When rock-salt KBr [Fm-3m] is calculated with DFT-HSE06, the Debye temperature is 172 K. In experiments on KBr (Fm-3m), the Debye temperature is 174 K (calorimetric, limit T to 0 K).
When Ba₃Tb₂P₄S₁₆ [Pbcn] is calculated with DFT-HSE06, the formation energy is -1.33 eV/atom.
When rhombohedral BiI3 [R-3] is calculated with RPBE (remark: it relaxed far from the starting structure), the calculated band gap is 2.55 eV. When it is measured, the band gap is 1.67 eV.
We ran QSGW on zinc-blende GaAs [F-43m] (on the r2SCAN structure) and found that its calculated least direct gap is 1.74 eV. In the lab, it shows a band gap of 1.43 eV (zincblende).
We ran AM05 on Fe2P-type Pd₂Ge and found that its net magnetic moment is 0.00 μB/atom.
When cesium nitrate [P3₁] is calculated with vdW-DF2, the volume is 18.5 Å³/atom. Experiment gives CsNO3 (P31) a volume of 18.00 Å³/atom (diffraction).
When PbBiO₂Cl [Cmcm] is calculated with DFT-PBE, the volume is 20.6 Å³/atom. When it is measured, the volume is 19.49 Å³/atom (diffraction).
When trirutile cobalt antimonate is calculated with PBE+D3 (remark: D3 may have made this false), the spin moment of Co is 2.48 μB. Measurements on CoSb2O6 (P42/mnm) find an ordered moment of 3.3 μB (for Co, give or take 0.2, extrapolated to 0 K, by neutron diffraction).
When Bi₄O₃(BO₃)₂ [P2₁/c] is calculated with RPBE (remark: it relaxed far from the starting structure), the formation energy is -1.50 eV/atom.
When L12 NbRh₃ is calculated with BEEF-vdW, the lattice constant a is 3.908 Å. In experiments on it, a = 3.865 Å (diffraction).
When Na₃WO₄Cl [P4/nmm] is calculated with PBE+D3 (remark: D3 may have made this false), the formation energy is -2.15 eV/atom.
When LuCo₃ [R-3m] is calculated with B3LYP, the lattice constant a is 5.150 Å and the lattice constant c is 23.816 Å. Experimentally, it has a = 4.955, c = 24.101 Å (PuNi3 type, X-ray diffraction).
When Sr₃Cu₂Sc₂O₅S₂ [I4/mmm] (single point on the r2SCAN geometry) is calculated with an optimally tuned hybrid with spin-orbit coupling, the calculated least direct gap is 3.62 eV. Experiment gives it a band gap of 3.14 eV (undoped).
When eta-AuSn₄ [Ccce] is calculated with vdW-DF-cx, the lattice constant a is 6.553 Å, the lattice constant b is 11.732 Å and the lattice constant c is 6.528 Å. When it is measured, a = 6.547, b = 11.757, c = 6.496 Å (X-ray diffraction, on the paper's own axes).
We ran B3LYP on L10 PtHg and found that its lattice constant a is 3.068 Å and its lattice constant c is 3.976 Å. Experimentally, it has a = 2.971, c = 3.825 Å (diffraction).
We ran HSEsol on molybdenum borocarbide [Cmcm] and found that its volume is 10.0 Å³/atom.
We ran PBE0 on CsErZnSe₃ [Cmcm] and found that its lattice constant a is 4.139 Å, its lattice constant b is 16.142 Å and its lattice constant c is 10.900 Å. In experiments on CsErZnSe3 (Cmcm), a = 4.117, b = 15.816, c = 10.857 Å (153 K, diffraction, on the paper's own axes).
We ran HSEsol on Rb₂In₂(Te₄O₁₀)(TeO₃)₂ [P-1] and found that its formation energy is -1.31 eV/atom.
We ran r2SCAN+D3 on MgCu2-type ScAl₂ and found that its lattice constant a is 7.514 Å. Measurements on ScAl2 (Fd-3m) find a = 7.579 Å (MgCu2 type).
When CsYCdSe₃ [Cmcm] is calculated with PBE+D3, the calculated band gap is 2.16 eV. As measured, it has an optical gap of 2.54 eV (for light along the 11.1 Å axis, at an unstated temperature, by optical absorption, on a single crystal).
We ran r2SCANh on A7 antimony and found that its lattice constant a is 4.322 Å and its lattice constant c is 11.707 Å. Experiment gives it a = 4.308, c = 11.274 Å.
We ran HSEsol on cubic BaF2 [Fm-3m] and found that its static dielectric constant is 7.8. When it is measured, the static permittivity is 7.359 (fluorite, 298 K).
When γ-silver tungstate [Fd-3m] is calculated with r2SCAN+D3 (remark: D3 may have made this false), the volume is 14.3 Å³/atom.
We ran DFT-r2SCAN on Sr₂SnSe₅ [P2₁2₁2] and found that its lattice constant a is 12.171 Å, its lattice constant b is 16.725 Å and its lattice constant c is 8.693 Å. Measurements on it find a = 12.057, b = 16.583, c = 8.639 Å (293 K, diffraction, on the paper's own axes).
When C16 Zr₂Ni is calculated with BEEF-vdW, the net magnetic moment is 0.00 μB/atom.
When Ga₄SnSe₇ [Pc] is calculated with DFT-HSE06, the calculated least direct gap is 2.66 eV. In experiments on it, the band gap is 2.55 eV (monoclinic, single crystal).
When cubic cesium calcium chloride is calculated with r2SCAN+D3, the volume is 31.1 Å³/atom.
When samarium scandate [Pnma] is calculated with rev-vdW-DF2, the lattice constant a is 5.780 Å, the lattice constant b is 7.962 Å and the lattice constant c is 5.515 Å. In experiments on SmScO3 (Pnma), a = 5.759, b = 7.963, c = 5.528 Å (orthorhombic perovskite, Pnma setting, powder X-ray diffraction, on the paper's own axes).
When rutile nickel fluoride is calculated with DFT-r2SCAN, the volume is 11.1 Å³/atom. Experiment gives NiF2 (P42/mnm) a volume of 11.12 Å³/atom (diffraction).
We ran revPBE on gadolinium hexaboride [Pm-3m] and found that its lattice constant a is 4.135 Å. In experiments on it, a = 4.13 Å (CaB6 type (D21)).
We ran r2SCAN+D3 on tetragonal KN3 [I4/mcm] and found that its electronic permittivity is 2.51. Measurements on it find an electronic permittivity of 2.3.
We ran PBE0 on Pb₇O₄(BO₃)Br₃ [C2/c] and found that its calculated band gap is 3.62 eV.